First-principles data

YPbPS, (110)-cut slab, approximately 12 Å thick, indexed in the ordered unit cell, with Bi on the outermost Y sites
functional: HSE06
calculated smallest direct gap: 0.455 eV

TiIrO4 (titanium iridium oxide) in P-421m, neutral Va_O defect (next to 1 Ir and 2 Ti), 24-site supercell
functional: vdW-DF-cx
density of states within about 0.4 eV of the Fermi level: 0.352 states/eV per atom

Si3H in P-3m1, 2D sheet, 2 layers thick
functional: PBEsol
ionization energy: 4.60 eV

ordered GeS0.5Se0.5 in Pmc21, 2D sheet, 2 layers thick
functional: LDA
calculated smallest direct gap: 0.916 eV
experimental value: bulk GeS0.5Se0.5 (alloy, Pnma): smallest direct gap = 1.38 eV (polarised absorption and photoreflectance)

Mo2CoS4 (molybdenum cobalt sulfide) in C2/m
functional: RPBE
density of states within about 0.2 eV of the Fermi level: 0.519 states/eV per atom

Sc3In2GaN6 (scandium indium gallium nitride) in P3m1, Pb_In defect (site 1 of 2), 1 in every 6 substituted
functional: PBEsol
lattice constant a: 3.200 Å
lattice constant c: 15.59 Å
mean distance from the doped site to its 6 nearest neighbours: 2.405 Å
change in volume per atom: 1.515 %

TaVC2 (tantalum vanadium carbide) in R-3m
functional: LDA
density of states within about 0.4 eV of the Fermi level: 0.417 states/eV per atom

thenardite (sodium sulfate), (010) face, 11.9-Å-thick slab
functional: LDA
ionization energy: 6.79 eV

Mg2Mn3O8 (magnesium manganese oxide) in C2/m
functional: revPBE
remark: doubtful: it includes the strain energy of another functional's geometry
formation energy: -1.92 eV/atom

tungsten diphosphide (WP2) in Cmc21
functional: SevenNet-l3i5 (machine-learned potential)
volume: 14.9 Å³/atom
experimental value: volume = 14.64 Å³/atom (diffraction)

1T-CrTe2 in P-3m1, sheet, 3 layers
functional: rev-vdW-DF2
work function: 5.28 eV

half-Heusler yttrium platinum antimonide
functional: PBE
calculated gap between filled and empty levels: 0.084 eV